Calculated properties

At the r2SCAN meta-GGA level, CuMn₂NTe [P4/mmm] shows a magnetic moment of 0.00 μB/atom. According to GGA-PBE, Ba₃In₂O₅I₂ [I4/mmm] has a calculated band gap of 1.31 eV. According to r2SCAN+D4, (SCl₂)(POCl₃) [P1] has a density of 2.06 g/cm³ and an energy above competing phases of 42 meV/atom. According to r2SCAN+rVV10, Ta3ReTe2 [P4mm] has a magnetic moment of 0.00 μB/atom. According to GGA-PBE, LiFePd₂ [Fm3̄m] has a largest atomic moment of 3.23 μB, a magnetisation of 0.79 T, a size of the spin polarisation at Fermi level of 73 % and a lead of parallel spins over the best other order of 37 meV per magnetic atom. At the GGA-PBE level, HoPt2Ge [Pnma] shows a volume of 18.4 Å³/atom. According to HSEsol, Rb2TeBr2Cl4 [I4/m] has a volume of 31.6 Å³/atom. At the r2SCAN meta-GGA level, Cd(OH)2 [P-3m1] shows a calculated band gap of 2.30 eV. Measurements on Cd(OH)2 (P-3m1) find a band gap of 4.45 eV (nanostructure, 40 nm, optical absorption). At the DFT-LDA level, Rb₂LiAlF₆ [Fm3̄m] (compare: structure) shows a volume in LDA of 12.22 Å³ per atom and a formation energy in LDA of -3.435 eV per atom. According to r2SCAN+rVV10, sodium superoxide (NaO₂) [Immm] has a formation energy of -0.89 eV/atom. Experimentally, NaO2 (Fm-3m) has a formation enthalpy of -260.2 kJ/mol (298 K). According to r2SCAN+U, Rb₃NiO₂(O₂)₂ [P1̄] has a volume of 19.8 Å³/atom. According to GGA-PBE, MoMn₂B₂C [Cmmm] has a calculated band gap of 0.00 eV.